DFT results

* Rb2Hg3Te4 [Ibam]: r²SCAN+rVV10 mass per unit volume 6.49 g/cc, energy above the convex hull of competing phases 17 meV per atom, cohesive energy per atom 2.13 eV per atom
* cubic RuPb2H6 [#225]: DFT (r2SCAN) atomic volume 12 Å^3/atom
* orthorhombic Na2CoO3 [#36]: DFT (r2SCAN) mass per unit volume 3.03 g/cc, energy above the convex hull of competing phases 17 meV per atom, cohesive energy per atom 4.02 eV per atom
* hexagonal Sc2TiO2S2 [#194]: DFT (r2SCAN) mass per unit volume 3.94 g/cc, energy above the convex hull of competing phases 31 meV per atom
* double perovskite Cs2NaInBr6: hybrid DFT (HSE06) computed minimum direct band gap 3.06 eV
* SrLu2GeO6 [P21]: DFT (r2SCAN) atomic volume 12 Å^3/atom
* ZrGeTe [P4/nmm]: r²SCAN+rVV10 computed Eg 0.0 eV [experiment: band gap 0 eV (tetragonal ZrSiS-type (PbFCl-type), metallic, no gap)]
* monoclinic Tl6ThI10 [#12]: r²SCAN+rVV10 magnetic moment per atom 0.0 μB per atom
* monoclinic HfTiS6 [#6]: HSE06+D3 computed Eg 1.4 eV
* orthorhombic Ta3Mo2Ru3B2 [#38]: DFT (r2SCAN) atomic volume 14 Å^3/atom
* W4FeCoB4 [P4/mnc]: DFT (r2SCAN) atomic volume 10 Å^3/atom
* hexagonal LuNi3B2 [#191]: DFT (r2SCAN) G-modulus 106.5 GPa, modulus of elasticity in tension 274 GPa